Calculated properties

Al₅P₃As₂ in R3m by PET-OMat-S (machine-learned potential) -> atomic volume 22 A^3/atom
ZrMoN in P4/nmm by BLYP -> atomic volume 14 A^3/atom
rock-salt zirconium(IV) carbide in Fm3̄m, +2% uniaxial deformation along [111] by rev-vdW-DF2 -> atomic volume 13 A^3/atom; vs observed: unstrained ZrC (Fm-3m): volume = 12.98 Å³/atom (298 K, diffraction)
LaScGe₂O₇ in C2 by r2SCAN -> atomic volume 14 A^3/atom